Simulation summary

compound  space group  theory  E_form [eV atom⁻¹]  expt.
monoclinic V2O3F3  C2, No. 5  r2SCAN+U  -2.62  -
CaAu2Zn2  P4/nmm  r²SCAN  -0.52  -
monoclinic Cs2(SeH)I  P21/m, No. 11  r2SCAN+rVV10  -1.25  -
orthorhombic La-Y-Pt-Ga compound LaYPtGa  Amm2, No. 38  r²SCAN  -0.95  -
KAsF6  R-3  r²SCAN  -2.65  -
tetragonal ordered ZrCuSn0.5Si0.5As  P-4m2, No. 115  r²SCAN  -0.58  -
orthorhombic calcium hafnium hydride Ca2HfH8  Imm2, No. 44  r²SCAN  -0.56  -
tetragonal Mn-Ag-Au compound MnAgAu  I4mm, No. 107  r²SCAN  -0.17  -
monoclinic silver copper fluoride Ag2Cu2F7  C2/m, No. 12  r²SCAN  -1.47  -
triclinic C10H24CoN2O16S2  P-1, No. 2  r2SCAN+U+rVV10  -0.79  -
tetragonal ordered Ba0.75Sr0.25ClF  P4mm, No. 99  r²SCAN  -3.62  -
trigonal Cs3Sr(BO3)2  P-3m1, No. 164  r²SCAN  -2.33  -
cubic dysprosium tin carbide Dy3SnC  Pm-3m, No. 221  r²SCAN  -0.78  -
monoclinic nickel(II) aluminate  Cm, No. 8  r2SCAN+U  -2.77  NiAl2O4 (Fd-3m): formation enthalpy -1915.9 kJ/mol (298 K)
BiSn2Cl7  C2/c  r2SCAN+rVV10  -1.17  -
tetragonal Mg-Mn-Ir-Ga compound MgMnIr4Ga2  P4/mmm, No. 123  r²SCAN  -0.52  -
cubic Pt-Cu-Zn-Ga compound PtCuZnGa  F-43m, No. 216  r²SCAN  -0.38  -
spinel cadmium gallium oxide  -  r²SCAN  -1.86  formation enthalpy -324.1 kcal/mol (298 K)
tetragonal La-Mn-In compound La2MnIn8  P4/mmm, No. 123  r²SCAN  -0.45  -
hexagonal ytterbium silicide Yb5Si3  P63/mcm, No. 193  r²SCAN  -0.61  formation enthalpy -386.4 kJ/mol (298 K, Knudsen effusion mass spectrometry and weight loss)
tetragonal barium tin vanadium oxide Ba2SnVO6  I4/mmm, No. 139  r2SCAN+U  -2.70  -
monoclinic sodium lead uranium sulfide Na2PbUS4  P2/m, No. 10  r²SCAN  -1.44  -
KBeAlH6  P312  r²SCAN  -0.15  -
cubic Zr-Fe-Ni-Al compound ZrFeNiAl  F-43m, No. 216  r²SCAN  -0.39  -